First-principles data

## zinc-blende manganese(II) telluride, +1.5% biaxial strain parallel to (111)
GGA-PBEsol results
average volume per atom: 30.9 Å3/atom
observed: unstrained MnTe (P63/mmc): volume 25.70 Å³/atom (300 K, diffraction)

## Al<sub>2</sub>Ga<sub>2</sub>S<sub>5</sub>Se [C2, No. 5], (001)-plane biaxial strain: +1.5%, cell clamped out of plane
SevenNet-l3i5 (machine-learned potential) results
strain energy: 5.423 meV/atom
average in-plane stress (σ<sub>xx</sub> + σ<sub>yy</sub>)/2 (tensile > 0): 2.982 GPa

## PbSi<sub>6</sub>C<sub>3</sub> [R3m, No. 160]
HSE results
density of states N(E) averaged over approximately E<sub>F</sub> ± 0.2 eV: 0.116 states/eV per atom

## PdCuIn2Bi4 [P3m1]
PET-OMat-S (machine-learned potential) results
B<sub>0</sub>: 50 GPa

## LuAgPb [P6<sub>3</sub>mc, No. 186]
r2SCAN-L results
remark: doubtful: it includes the strain energy of another functional's geometry
formation energy per atom: -0.29 eV/atom

## Y2Au3Si [Pmm2], +1% biaxial strain in the (100) plane
MACE-MPA-0 (machine-learned potential) results
average volume per atom: 21.5 Å3/atom

## SrAuO2 [R-3m]
MACE-MPA-0 (machine-learned potential) results
average volume per atom: 20.4 Å3/atom

## PbSiOSe<sub>2</sub> [P2<sub>1</sub>2<sub>1</sub>2<sub>1</sub>, No. 19]
r²SCAN results
B<sub>0</sub>: 35 GPa

## CaIrSn<sub>2</sub> [Cmcm, No. 63]
SCAN results
remark: doubtful: it includes the strain energy of another functional's geometry
formation energy per atom: -0.67 eV/atom

## SrSi<sub>4</sub>O<sub>9</sub> [C2, No. 5]
SCAN+rVV10 results
average volume per atom: 10.8 Å3/atom

## Sr2ZnGa [R3m]
PET-OMat-S (machine-learned potential) results
formation energy per atom: -0.28 eV/atom

## Ga2B2P3Sb [R3m]
LAK results
calculated band gap: 1.06 eV

## BeAs<sub>2</sub> [C2/c, No. 15]
LAK results
average electron effective mass: 0.41 m₀

## Ba<sub>2</sub>ZrGeO<sub>6</sub> [I4/mmm, No. 139]
HSE results
average volume per atom: 13.1 Å3/atom

## Pd<sub>6</sub>PbSb [Cm, No. 8]
MACE-MPA-0 (machine-learned potential) results
formation energy per atom: -0.34 eV/atom

## C<sub>11</sub>H<sub>7</sub>N [P2<sub>1</sub>, No. 4], (001)-plane biaxial strain: +2.25%, cell clamped out of plane
r2SCAN50 results
calculated band gap: 5.77 eV

## Ti4InSiN2 [P-6m2]
PET-MAD-S 1.6 (machine-learned potential) results
average volume per atom: 13.4 Å3/atom

## PdAuSn<sub>6</sub> [R-3, No. 148]
r²SCAN results
formation energy per atom: -0.06 eV/atom

## PbZrN<sub>2</sub> [R-3m, No. 166]
r2SCAN+SOC results
remark: doubtful: the gap is so narrow that the bands may be inverted
directionally averaged hole effective mass (harmonic mean): 0.321 m₀

## YPt<sub>2</sub>Ge<sub>2</sub> [P4/nmm, No. 129]
SOGGA11 results
density of states N(E) averaged over approximately E<sub>F</sub> ± 0.2 eV: 0.504 states/eV per atom

## Ti<sub>2</sub>Fe<sub>7</sub> [Fmmm, No. 69]
PET-OMat-S (machine-learned potential) results
average volume per atom: 12.4 Å3/atom

## Cu2P2O7 [P21/c]
r²SCAN results
Cu-site bond length averaged over the 6 nearest neighbours: 2.147 Å

## Ag2HfSO6 [R3]
HSE results
calculated band gap: 2.37 eV

## MgZnSnAl<sub>2</sub> [I4mm, No. 107]
HSEsol results
calculated band gap: 0.00 eV

## Zr<sub>2</sub>Ni<sub>3</sub> [Cmce, No. 64]
SevenNet-0 (machine-learned potential) results
formation energy per atom: -0.41 eV/atom

## BaBiS<sub>3</sub> [P-1, No. 2]
MACE-MPA-0 (machine-learned potential) results
lowest ω<sub>opt</sub>(Γ) (< 0 if imaginary): -108.1 cm-1

## Mo3Si5Ge [C2]
r2SCAN+SOC results
formation energy per atom: -0.36 eV/atom

## Zr<sub>2</sub>TaVGe<sub>2</sub> [Immm, No. 71]
PBEsol+DMFT results
max. long-lived d moment (PM state): 0.220 Bohr magnetons
maximum instantaneous local moment of a d shell: 1.826 Bohr magnetons
ratio of the quasiparticle effective mass to the band mass: 1.112

## Fe<sub>4</sub>PtPdNi<sub>2</sub> [Cmmm, No. 65], under an applied pressure of 10 GPa
GGA-PBEsol results
density of states N(E) averaged over approximately E<sub>F</sub> ± 0.2 eV: 0.594 states/eV per atom
spin polarization around the Fermi energy: -34.62 %
isotropic shear modulus μ (Hill approximation): 112.2 GPa
Young's modulus (Voigt–Reuss–Hill average): 294.4 GPa
largest on-site spin moment: 2.669 Bohr magnetons
Poisson's ratio ν<sub>H</sub> in the Hill approximation: 0.312

## W4PdGaS8 [F-43m]
r²SCAN results
average volume per atom: 18.2 Å3/atom

## LuFeGe<sub>2</sub> [Cmcm, No. 63], -4.5% biaxial strain parallel to (001)
optB88-vdW results
density of states N(E) averaged over approximately E<sub>F</sub> ± 0.2 eV: 0.833 states/eV per atom

## Gd<sub>2</sub>CoAl<sub>4</sub>Pb<sub>2</sub> [I4/mmm, No. 139]
MACE-MPA-0 (machine-learned potential) results
lowest ω<sub>opt</sub>(Γ) (< 0 if imaginary): 45.50 cm-1